Computed values

| crystal | space group | theory | volume [Å³ per atom] | measured |
|---|---|---|---|---|
| cristobalite-type BPO4 | I-4 | r2SCAN+D4 | 10.4 | volume 10.38 Å³/atom (diffraction) |